DFT results

At the PET-OMat-S (machine-learned potential) level, CsMgCl3 (space group P63/mmc) shows a formation energy of -2.14 eV/atom.

According to GGA-PBE, TaVO5 (space group P2/m) has a formation energy of -2.51 eV/atom.

According to GGA-PBEsol, ThHfPd6 (space group P63/mmc) has a formation energy of -0.89 eV/atom.

According to r2SCAN meta-GGA, W2Cr2P3N (space group P3m1) (remark: doubtful: it includes the strain energy of another functional's geometry) has a formation energy of -0.28 eV/atom.

At the GGA-PBEsol level, In5As4Sb (space group Cm) shows a formation energy of -0.16 eV/atom.

According to MACE-MPA-0 (machine-learned potential), In2Ga4ScAlO12 (space group P1) (remark: doubtful: it relaxed to a cell whose proportions differ from the given one's by over 8%) has a formation energy of -2.19 eV/atom.

According to DFT-LDA, ZnGaAlO4 (space group Imma) has a formation energy of -2.50 eV/atom.

According to r2SCAN meta-GGA, orthorhombic tridymite (SiO2) (space group C2221) has a formation energy of -3.01 eV/atom. Experimentally, SiO2 (alpha quartz, P3121) has a formation enthalpy of -910.94 kJ/mol.

At the r2SCAN+rVV10 level, Ga4Te2SeS (space group P3m1) (remark: doubtful: it includes the strain energy of another functional's geometry) shows a formation energy of -0.52 eV/atom.

According to optB86b-vdW, ScInN2 (space group R-3m) (remark: doubtful: it includes the strain energy of another functional's geometry) has a formation energy of -0.98 eV/atom.

At the PET-OMat-S (machine-learned potential) level, Sn3Ge5Si4C4 (space group Cm) shows a formation energy of 0.22 eV/atom.

According to GGA-PBEsol, MgGeN2 (space group P3m1) (remark: doubtful) has a formation energy of -0.45 eV/atom.

At the MS2 level, VAsBr (space group P3m1) (remark: doubtful: it includes the strain energy of another functional's geometry) shows a formation energy of -0.34 eV/atom.

At the r2SCAN+rVV10 level, BiSbSe2Te (space group R3m) shows a formation energy of -0.27 eV/atom.

At the PET-OMAD-S (machine-learned potential) level, Bi3SbS2Te4 (space group Cm) (remark: doubtful: it includes the strain energy of another functional's geometry) shows a formation energy of -0.24 eV/atom.

According to GGA-PBEsol, ScTaAl2 (space group Pmn21) has a formation energy of -0.16 eV/atom.

At the SevenNet-l3i5 (machine-learned potential) level, SnPb3Se2Te2 (space group I4/mmm) shows a formation energy of -0.44 eV/atom.

According to GGA-PBEsol, SrPd2PAs (space group P4mm) (remark: doubtful: it includes the strain energy of another functional's geometry) has a formation energy of -0.78 eV/atom.

According to SevenNet-0 (machine-learned potential), MnP-type CrP has a formation energy of -0.63 eV/atom. As measured, it has a formation enthalpy of -106.7 kJ/mol (298 K, relative to red phosphorus).

According to r2SCAN meta-GGA, Rh2SbSe8 (space group P-1) (remark: doubtful: it includes the strain energy of another functional's geometry) has a formation energy of -0.26 eV/atom.

According to DFT-LDA, InGa2AlAs2N2 (space group Cm) (remark: doubtful: it includes the strain energy of another functional's geometry) has a formation energy of -0.31 eV/atom.

At the GGA-PBE level, Co3Cu (space group P-6m2) shows a formation energy of 0.07 eV/atom.

At the SCAN level, YBiSSe2 (space group R3m) (remark: doubtful: it includes the strain energy of another functional's geometry) shows a formation energy of -1.29 eV/atom.

At the GGA-PBE level, Ta4As3P (space group C2) shows a formation energy of -0.63 eV/atom.

According to PET-MAD-S 1.6 (machine-learned potential), NbMoN2 (space group P-6m2) has a formation energy of -0.88 eV/atom.

At the GGA-PBEsol level, a sheet of Pt3Te2Se4 shows a formation energy of -0.34 eV/atom.

At the r2SCAN+D3(BJ) level, a 2D slab of Sn2SSe3 (space group Pc) (1 ML) shows a formation energy of -0.39 eV/atom.

At the revPBE level, Al5Ga3N8 (space group Cm) (remark: doubtful: it includes the strain energy of another functional's geometry) shows a formation energy of -0.85 eV/atom.

According to GGA-PBEsol, HfSiO4 (space group I41/amd) has a formation energy of -3.31 eV/atom. In experiments on it, the formation enthalpy is -2050 kJ/mol (powder, 298 K, drop solution calorimetry).

According to LAK, Ga3BP4 (space group R3m) (remark: doubtful: it includes the strain energy of another functional's geometry) has a formation energy of -0.35 eV/atom.

At the LAK level, TiWO4 (space group Pc) (remark: doubtful: it includes the strain energy of another functional's geometry) shows a formation energy of -2.57 eV/atom.

At the GGA-PBEsol level, a 2D slab of HfZr2TiS8 shows a formation energy of -1.50 eV/atom.